DFT results

Nb2SnMoS8, 2D sheet, uniaxial ε = +0.8% along the shortest lattice translation by DFT-PBEsol → density of states within about 0.2 eV of the Fermi energy 0.420 states/eV per atom, ΔE vs. the undeformed cell 0.513 meV atom⁻¹, 2D uniaxial stress σ (positive in tension) 0.514 N/m
indium monoselenide (InSe), 2D sheet, uniaxial ε = +2% along the shortest lattice translation by rSCAN → EA 3.74 eV
CsNiI3 [P63/mmc] by MACE-MPA-0 (machine-learned potential) → average volume per atom 40.1 Å^3/atom; vs experiment: volume = 36.41 Å³/atom (100 K, diffraction)
MoSeTe, 2D sheet, uniaxial strain εyy = +1.5%, y in-plane and ⊥ shortest lattice vector by Stillinger-Weber (force field) → ΔE vs. the undeformed cell 2.105 meV atom⁻¹, 2D uniaxial stress σ (positive in tension) 1.312 N/m
CdZnAl4O8 [F-43m], at 20 GPa by DFT-PBEsol (remark: doubtful) → reciprocal of the direction-averaged inverse hole effective mass 0.921 m0
BiSc3SeTe5, 2D sheet by HSE03 (remark: doubtful) → EA 4.06 eV
SbTaBi2Br2 [P-6m2] by PBE+D3(BJ) → crystallographic density Dx 9.503 g cm⁻³, ⟨dNN⟩ 3.017 Å, unit-cell edge length a 3.410 Å, cell length c 15.28 Å, mean bond length between the Br site and its 3 nearest neighbours 3.001 Å
In3Ga2AlP6 [C222] by HSE06+D3(BJ)-ATM → calculated Eg 2.07 eV
nickel chromate (NiCrO4) [Cmcm], +1% uniaxial strain parallel to [100] by DFT-r2SCAN → unit-cell edge length a 5.524 Å, b lattice parameter 8.130 Å, cell length c 6.080 Å, crystallographic density Dx 4.249 g cm⁻³, ⟨dNN⟩ 1.714 Å, shortest Ni nearest-neighbour distance 1.973 Å; vs experiment: NiCrO4 (Cmcm): a = 5.482, b = 8.237, c = 6.147 Å (diffraction, on the paper's own axes)
K3Cl2Br [I4/mmm], +3% uniaxial strain along [110] by PET-OMAD-S (machine-learned potential) → ΔE vs. the undeformed cell 2.920 meV atom⁻¹, applied uniaxial stress (σ > 0 for tension) 0.906 GPa
CeC3O6H3 [R3m], (0001) biaxial strain, ε = -2% by DFT-r2SCAN → net magnetization 0.08 μB/atom
Al2TeSe [R3m] by PET-OMAD-S+D3(BJ) (machine-learned potential) → modulus of rigidity (Hill average) 18.65 GPa, E_VRH 47.37 GPa, stiffness matrix element C11 82.41 GPa, stiffness matrix element C12 23.82 GPa, stiffness matrix element C13 13.43 GPa, stiffness matrix element C33 52.76 GPa
Na3AgS2 [Ibam] by DFT-PBEsol (remark: without LO-TO splitting) → ω_max(Γ) 320 cm⁻¹
ordered Ge0.5Si4.5C [Pm], +2% strain along [100], no Poisson relaxation by DFT-PBEsol → density of states within about 0.4 eV of the Fermi energy 0.106 states/eV per atom, ΔE vs. the undeformed cell 3.830 meV atom⁻¹, applied uniaxial stress (σ > 0 for tension) 3.794 GPa
chalcopyrite lithium indium telluride by DFT-PBEsol → stiffness matrix element C13 22.66 GPa, stiffness matrix element C33 38.29 GPa, stiffness matrix element C44 14.82 GPa, polycrystalline Poisson's ratio ν (Hill average) 0.324, polycrystalline longitudinal sound velocity 2.866 km s⁻¹, transverse sound velocity vt of the polycrystalline aggregate 1.462 km s⁻¹
KLaTi2O6 [P4/mmm] by DFT-PBEsol → lowest zone-center optical phonon frequency (negative if imaginary) 20.97 cm⁻¹, average high-frequency dielectric constant 6.431, zero-frequency electronic refractive index (directional average) 2.536, double refraction (ne − no) 0.006
Ba2H3NS6 [P-62m] by DFT-r2SCAN → lowest zone-center optical phonon frequency (negative if imaginary) -47.67 cm⁻¹
tetragonal PbTiO3 [P4mm], +3% uniaxial strain along [110], other dimensions held by DFT-PBE → calculated Eg 1.93 eV
TaTiMoP3 [P3m1] by DFT-r2SCAN → density of states within about 0.2 eV of the Fermi energy 0.351 states/eV per atom
AlInN2 [P3m1] by DFT-PBE (remark: doubtful) → static k value 11.3
La4CuAlO8 [C2/m] by MACE-MPA-0 (machine-learned potential) → modulus of rigidity (Hill average) 50.60 GPa, E_VRH 133.3 GPa, polycrystalline Poisson's ratio ν (Hill average) 0.317, polycrystalline longitudinal sound velocity 5.340 km s⁻¹, transverse sound velocity vt of the polycrystalline aggregate 2.764 km s⁻¹, Debye temperature from elastic constants 383.4 K
InGa2AlAs4 [Cm], -0.75% uniaxial strain along [001] by DFT-HSE06 → calculated Eg 1.56 eV
ordered Mg0.25Zn0.75O [Amm2], -1.2% uniaxial strain parallel to [010] by DFT-PBEsol (remark: doubtful) → average high-frequency dielectric constant 4.552, zero-frequency electronic refractive index (directional average) 2.134
PbZnSeTe [R3m] by PBE+D3(BJ) → heat of formation -0.24 eV per atom
Pb2NBr, 2D sheet by DFT-PBEsol → ⟨dNN⟩ 2.445 Å, thickness d from the bottommost to the topmost atom 8.869 Å, unit-cell edge length a 3.782 Å, b lattice parameter 4.692 Å, average first-shell bond length around the Pb site 2.328 Å
BaSrTi2O6 [Amm2] by PBE0 → calculated lowest direct band-gap energy E_dir 4.203 eV; vs experiment: BaSrTi2O6 (alloy, Pm-3m): smallest direct gap = 3.96 eV (film, optical transmittance)
Y3Pd4 [R-3], +4.5% uniaxial strain along [0001] by DFT-PBEsol → average volume per atom 20.2 Å^3/atom
ordered CaBr1.5I0.5 [P-6m2] by DFT (LDA) → reciprocal of the direction-averaged inverse hole effective mass 2.127 m0
GeCO4 [F-43m] by PBEsol+U → calculated lowest direct band-gap energy E_dir 3.357 eV
Ga2SiO5 [Pnma], (010) biaxial strain, ε = -3% by DFT-PBE → unit-cell edge length a 7.783 Å, b lattice parameter 6.111 Å, cell length c 7.571 Å, crystallographic density Dx 4.566 g cm⁻³, ⟨dNN⟩ 1.714 Å, shortest Ga nearest-neighbour distance 1.795 Å
La2NiAl8 [P4/mmm] by DFT-PBE → density of states within about 0.4 eV of the Fermi energy 0.400 states/eV per atom
ordered Zr0.25Ti0.75Si [P21/m], +1.5% uniaxial strain parallel to [010] by PET-MAD-S 1.6 (machine-learned potential) → ΔE vs. the undeformed cell 2.151 meV atom⁻¹, applied uniaxial stress (σ > 0 for tension) 2.830 GPa